Computed values

Co1 In1 Pt6 (P4/mmm, #123) ((001)-plane biaxial strain: +0.5%) was studied in r2SCAN (remark: not the ground state), where its atomic volume equals 15 Å³/atom.
SrCaF4 (P4/mmm) (-1% biaxial strain in the (001) plane) was studied in PBEsol, where its atomic volume equals 14 Å³/atom.
Within vdW-DF-C09, P (P4<sub>2</sub>/mnm, #136) is found to have an atomic volume of 17 Å³/atom. Experiment gives P (Cmce) a volume of 19.03 Å³/atom (293 K, diffraction).
Within rigid-ion Morse (force field), spinel CoFe<sub>2</sub>O<sub>4</sub> (Fd-3m, #227) (at a pressure of 1.5 GPa) is found to have an atomic volume of 10 Å³/atom.
Within r2SCAN+rVV10, Mn1 Se2 (P-3m1, #164) (all spins aligned parallel) is found to have an atomic volume of 21 Å³/atom. In the lab, Mn1 Se2 (Pa-3) shows a volume of 22.02 Å³/atom (diffraction).
Cs3 F6 Y1 (Fm-3m, #225) was studied in PET-OMat-S (machine-learned potential), where its atomic volume equals 25 Å³/atom. When Cs3 F6 Y1 (I4/mmm) is measured, the volume is 23.21 Å³/atom (diffraction).
Sc3Rh2Pt (P4/mmm) was studied in r2SCAN+SOC (remark: doubtful: the k-mesh, or the interpolation on it, may be too coarse), where its atomic volume equals 17 Å³/atom.
Within r2SCAN, Al2 In3 N2 P3 (R3m, #160) ((0001)-plane biaxial strain: -3%) is found to have an atomic volume of 18 Å³/atom.
C<sub>2</sub>H<sub>8</sub>N<sub>4</sub>O<sub>3</sub> (P2<sub>1</sub>/c, #14) was studied in r2SCAN+D4, where its atomic volume equals 8 Å³/atom. When it is measured, the volume is 8.65 Å³/atom (293 K, diffraction).
Zr4MoGa3 (I4/mcm) (at 8 GPa) was studied in r2SCAN, where its atomic volume equals 18 Å³/atom.
Al5 Co2 (P6<sub>3</sub>/mmc, #194) ((11-20)-plane biaxial strain: -0.8%) was studied in PBEsol, where its atomic volume equals 13 Å³/atom. As measured, unstrained Al5 Co2 (P63/mmc) has a volume of 13.67 Å³/atom (diffraction).
Within PET-OMAD-S (machine-learned potential), TaN (P63/mmc) is found to have an atomic volume of 10 Å³/atom. Measurements on it find a volume of 9.89 Å³/atom (diffraction).
Ba2 La2 O12 W2 Zn1 (R-3, #148) was studied in CHGNet 0.3.0 (machine-learned potential), where its atomic volume equals 14 Å³/atom.
Br2 Hf1 S2 (C2/m, #12) ((001)-plane biaxial strain: +4.5%) was studied in rev-vdW-DF2, where its atomic volume equals 28 Å³/atom.
C<sub>7</sub>H<sub>9</sub>N (Fdd2, #43) (at a pressure of 1.5 GPa) was studied in vdW-DF3-opt2, where its atomic volume equals 8 Å³/atom. Measurements on C7H9N (Fdd2) at ambient pressure find a volume of 9.48 Å³/atom (120 K, diffraction).
Within PBEsol, Hg1 Mg1 Se2 (P-6m2, #187) is found to have an atomic volume of 26 Å³/atom.
F2 O6 Sc1 Se2 Y1 (Pm, #6) ((010)-plane biaxial strain: -0.8%) was studied in PBEsol, where its atomic volume equals 15 Å³/atom.
Al1 As2 Ga3 N2 (Pm, #6) ((001)-plane biaxial strain: +1%) was studied in PBEsol, where its atomic volume equals 16 Å³/atom.
Within r2SCAN, Ge2 Hf2 V1 (P4/mbm, #127) is found to have an atomic volume of 17 Å³/atom.
Cl4 Cr1 Li2 (C2/m, #12) was studied in SevenNet-l3i5 (machine-learned potential), where its atomic volume equals 20 Å³/atom. As measured, Cl4 Cr1 Li2 (C2/c) has a volume of 20.39 Å³/atom (diffraction).
Al1 In1 Mg1 Te4 (I-4, #82) was studied in LDA, where its atomic volume equals 32 Å³/atom.
Within EAM (force field), Ag5 Cu3 (Amm2, #38) (-0.8% [010] uniaxial strain) is found to have an atomic volume of 15 Å³/atom.
Fe3 Ni1 Pd2 (C2/m, #12) (at a pressure of 9 GPa) was studied in PBEsol, where its atomic volume equals 12 Å³/atom.
Ga1 Hf2 Ni4 Zn1 (P-3m1, #164) was studied in r2SCAN, where its atomic volume equals 14 Å³/atom.
Within r2SCAN, alpha-Sr<sub>2</sub>VO<sub>4</sub> is found to have an atomic volume of 13 Å³/atom. As measured, it has a volume of 13.22 Å³/atom (diffraction).
Within PBEsol, Al1 La2 Lu1 O6 (I4/m, #87) is found to have an atomic volume of 12 Å³/atom.
Ho2CN2O2 (P-3m1) (at 20 GPa) was studied in PBEsol, where its atomic volume equals 12 Å³/atom.
Within PBEsol, Hg1 Mg3 Se2 Te2 (Amm2, #38) is found to have an atomic volume of 30 Å³/atom.
Within r2SCAN, TaNbPd6 (P21/m) is found to have an atomic volume of 15 Å³/atom.
In2 Ni3 Pd1 Zr2 (P-4m2, #115) was studied in r2SCAN, where its atomic volume equals 16 Å³/atom.
CrN2 (P-6m2) was studied in vdW-DF, where its atomic volume equals 8 Å³/atom.
Within PBEsol, Pb4 S2 Se1 Te1 (R3m, #160) is found to have an atomic volume of 28 Å³/atom.